Simulation summary

MnPt7 (space group Cmmm), +0.75% biaxial strain in the (001) plane | r2SCAN | net magnetic moment: 0.6 μB/atom
Ag2AuCu5 (space group Amm2), at 15 GPa | r2SCAN | density of states within about 0.2 eV of the Fermi level: 0.257 states/eV per atom
tungsten diphosphide (WP2) (space group C2/m) | TM | calculated band gap: 0.0 eV; vs experiment: WP2 (Cmc21): band gap = 0 eV (a metal, no gap)
SiH2Br2 (space group C2/c) | HISS | calculated band gap: 6.7 eV
ordered Si0.5Ge0.5 (space group R3m) | PET-OMat-S (machine-learned potential) | volume: 22 Å³/atom
MgSc3O (space group Pm-3m) | revTPSS (remark: doubtful: it includes the strain energy of another functional's geometry) | formation energy: -1.3 eV/atom
Pd3Cu2 (space group R-3m), on the lattice of Ni3Cu2 | HSE06 | density of states within about 0.2 eV of the Fermi level: 0.544 states/eV per atom
Y2TiPd6 (space group P6/mmm) | PBEsol+DMFT | largest lasting moment of a d shell in the paramagnet: 0.520 μB | largest instantaneous moment of a d shell: 1.717 μB | mass enhancement of the quasiparticles: 1.232
HfSn2SSe5 (space group P3m1), +1.5% uniaxial strain along [1-100], other dimensions held | vdW-DF (remark: doubtful: the differences between the cells may be largely numerical noise or rounding) | mean electron effective mass: 0.44 m_e
Pb3SnS2Se2 (space group Pmm2), +1% uniaxial strain along [100] | HSE06 | volume: 28 Å³/atom
caesium hexachloroniobate(V) (CsNbCl6) (space group F-43m) | PET-OMat-S (machine-learned potential) | volume: 38 Å³/atom
Ba2CuO3 (space group Immm) | r2SCAN | longest distance from Cu to its first shell of neighbours: 2.059 Å